First-principles data

## Pb4Cd2S3Se3 [C2/m]
DFT-HSE06 results
calculated Eg^dir: 1.175 eV

## LiAgZnSiSe3Te [P1]
evGW0@PBEsol results
calculated Eg^dir: 1.987 eV

## Sn2As2Te5 [P-3m1], -1% equibiaxial strain in (0001)
mTASK results
calculated Eg^dir: 0.284 eV

## Tl2NaInF6 [I4/m]
DFT-HSE06 results
calculated Eg^dir: 5.524 eV
hole effective mass mh* harmonically averaged over directions: 2.169 m_e

## B5N2P2As [I-4m2], -1% uniaxial strain parallel to [001]
TPSS results
calculated Eg^dir: 0.182 eV

## CsBrF2 [R-3m], -1.5% equibiaxial strain in (0001)
RS-DDH results
calculated Eg^dir: 6.875 eV

## GaAl7N8 [P3m1]
SCAN results
calculated Eg^dir: 4.074 eV

## In2TeSe [Cm], +3% uniaxial strain parallel to [010]
HISS+SOC results
calculated Eg^dir: 1.574 eV

## MgZn2O3 [Immm]
DFT-r2SCAN results
calculated Eg^dir: 3.065 eV
experiment: MgZn2O3 (alloy, P63mc): band gap = 3.99 eV (film, optical transmission)

## BiRhI6 [C2], -2.25% uniaxial strain along [100], other dimensions held
r2SCANh results
calculated Eg^dir: 2.009 eV

## gallium niobate [C2/m], biaxially strained by +1.5% in the (001) plane, cell otherwise fixed
DFT-PBEsol results
calculated Eg^dir: 3.732 eV

## Mg2HgZn2Te5 [R3m], at 0.5 GPa
HLE17 results
calculated Eg^dir: 1.212 eV

## In2Al3As3Sb2 [Imm2]
DD-PBE0 results
calculated Eg^dir: 0.806 eV

## SrCu2O4 [Pmna], on the lattice of CaCu2O4
DD-r2SCANH results
calculated Eg^dir: 2.608 eV

## MgCdZn2Se4 [Amm2]
evGW@r2SCAN results
calculated Eg^dir: 2.756 eV

## zinc hexafluorostannate [Fm-3m]
DFT-HSE06 results
calculated Eg^dir: 5.942 eV